Computed values

Formula & Symmetry & Case & Theory & Remark & Result & expt. \\
\hline
SiGe & No. 166 & (0001)-oriented surface, 6.4 Å slab, dangling bonds saturated with H & HSE06@PBE & - & theoretical direct gap E$_g$,dir 2.162 eV & - \\
alpha-PbO2-type SnO2 & Pbcn & (001) surface, 7.9 Å film & r²SCAN & - & mean nearest-neighbour distance 2.018 angstrom; separation of the film's two opposite outermost atomic planes 7.070 angstrom; minimum interatomic distance 1.973 angstrom & - \\
TaNbP$_2$ & No. 7 & - & HSEsol & doubtful: it includes the strain energy of another functional's geometry & excess enthalpy over a mechanical mixture of I41md NbP and I41md TaP -1.779 meV/atom & - \\
SnSiO$_4$ & No. 113 & neutral silicon monovacancy, 24-atom supercell & GGA-PBE & doubtful & total spin moment m$_s$ of the cell 3.969 Bohr magnetons & - \\
wurtzite ZnSe & - & - & HSE & - & theoretical largest eigenvalue gap in the neighborhood of the Fermi level 2.554 eV; theoretical electronic gap between occupied and empty levels 2.554 eV & band gap 2.8 eV (wurtzite, 300 K, direct) \\
LiSi2N3 & Cmc21 & (110) surface, 4.6 Å film & revTPSS & - & electron affinity χ 1.77 eV & - \\
trirutile MgTa$_2$O$_6$ & - & (001)-oriented surface, 18.5 Å thick layer & HSE06@PBE & - & theoretical E$_g$ 4.71 eV & MgTa2O6 (P42/mnm): optical gap 4.28 eV (at an unstated temperature, from the absorption edge in transmission, on a single crystal) \\
TiSnS$_3$Se & No. 156 & neutral selenium-on-tin antisite defect, 24-atom cell, chemical potentials of the pure elements & LDA & doubtful: it includes the strain energy of another functional's geometry & E$_{form}$ 1.60 eV & - \\
cotunnite-type ThS$_2$ & - & arsenic replacing sulfur (12-fold site), 1 out of 16 & HSE03 & doubtful & theoretical largest eigenvalue gap in the neighborhood of the Fermi level 0.918 eV; total spin moment m$_s$ of the cell 0.000 Bohr magnetons; largest local magnetic moment (spin contribution) 0.000 Bohr magnetons & - \\
Si2CGe & R3m & (11-20) surface, 10.0 Å film & LDA & - & workfunction 4.56 eV & - \\
ZnSnBi$_2$ & No. 160 & - & GGA-PBE & - & density of electronic states g(E) within roughly 0.4 eV on either side of the Fermi level 0.205 states/eV per atom & - \\
monoclinic Ba$_2$BiTaO$_6$ & - & - & SevenNet-0 (machine-learned potential) & - & formation energy from the elements -2.59 eV atom⁻¹ & - \\
rock-salt ZrN & - & neutral interstitial hydrogen, in the zirconium-rich limit, using a cell of 32 atoms & GGA-PBEsol & - & E$_{form}$ 1.32 eV & - \\
In2TeSe & Cm & - & HSE06@PBE & - & theoretical direct gap E$_g$,dir 0.860 eV & - \\
Ga2MoO6 & P42/mnm & Si substituting for Ga, 1 in 8 & GGA-PBE & doubtful: the moment doesn't fit the electron count, so bands are partly filled on this k-mesh & total spin moment m$_s$ of the cell 0.531 Bohr magnetons; largest local magnetic moment (spin contribution) 0.260 Bohr magnetons & - \\
Rh3Al & P63/mmc & (0001) surface, 8.6 Å film & LDA & doubtful: it includes the strain energy of another functional's geometry & surface energy 2.43 J/m2 & - \\
PbGe$_{11}$ & No. 156 & - & GGA-PBE & doubtful & density of electronic states g(E) within roughly 0.4 eV on either side of the Fermi level 0.110 states/eV per atom & - \\
CdZn$_3$S$_3$Se & No. 156 & neutral selenium-on-sulfur antisite defect (next to 3 Cd and 1 Zn), biaxial ε$_∥$ = +3%, (0001) plane in the ordered lattice's basis, cell size 32 atoms & HSE06@PBE & - & theoretical largest eigenvalue gap in the neighborhood of the Fermi level 2.333 eV; theoretical electronic gap between occupied and empty levels 2.333 eV & - \\
CrMoCN & No. 156 & - & GGA-PBE & doubtful & volume 9.3 Å3/atom & - \\
CsLiSO$_4$ & No. 173 & neutral oxygen monovacancy (5-fold site), 28-atom cell, chemical potentials of the pure elements & r2SCAN+D3(BJ) & doubtful: it includes the strain energy of another functional's geometry & E$_{form}$ 3.43 eV & - \\
MgO & No. 216 & - & r²SCAN & - & arithmetic mean of the Voigt and Reuss shear moduli 50.78 GPa; VRH-averaged elastic modulus E 134.3 GPa; C11 155.4 GPa; C12 110.8 GPa; C44 87.17 GPa & MgO (Fm-3m): shear modulus 129 GPa; MgO (cubic, Fm-3m): Young's modulus 300 GPa (polycrystal, 293 K) \\
PtSSe & No. 11 & 2D sheet, thickness of 2 layers & PBE+D3(BJ) & - & electron affinity χ 4.63 eV & - \\
β-Ge$_3$N$_4$ & No. 176 & (0001)-oriented surface, 6.2 Å thick layer & r²SCAN & - & theoretical direct gap E$_g$,dir 1.509 eV & - \\
MgZn2S2Se & P3m1 & neutral Mg interstitial, 24-atom cell, from the pure elements & MACE-MPA-0 (machine-learned potential) & - & E$_{form}$ 1.48 eV & - \\
Ta$_3$Ge$_5$Si & No. 5 & neutral germanium monovacancy (next to 5 Ge and 5 Ta), 27-atom supercell & GGA-PBE & - & density of electronic states g(E) within roughly 0.4 eV on either side of the Fermi level 0.346 states/eV per atom & - \\
TiSnSe$_4$ & No. 74 & - & GGA-PBE & - & lowest optical phonon frequency at Γ (imaginary shown as negative) 23.68 cm⁻¹ & - \\
GaAl$_2$Sb$_3$ & No. 44 & (010)-oriented surface, 13.0 Å thick layer & LDA & - & electron affinity χ 4.19 eV & - \\
Hf$_2$Sn$_2$S$_3$Se$_5$ & No. 8 & - & rev-vdW-DF2 & doubtful: it includes the strain energy of another functional's geometry & formation energy from the elements -0.95 eV atom⁻¹ & - \\
R8 Si & R-3 & (11-20) surface, 7.0 Å film, hydrogen-capped & GGA-PBEsol & - & surface formation energy with respect to the bulk and H$_2$ molecules 0.165 J/m2 & - \\
PtPdSe$_2$S$_2$ & No. 14 & (010)-oriented surface, 5.6 Å thick layer & HSE06@PBE & - & theoretical E$_g$ 0.60 eV & - \\
CdHgSTe & No. 160 & - & Stillinger-Weber (force field) & - & volume 29.1 Å3/atom & - \\
HfZrO$_4$ & No. 59 & (100)-oriented surface, 3.6 Å thick layer & HSE06@PBE & - & theoretical direct gap E$_g$,dir 5.598 eV & - \\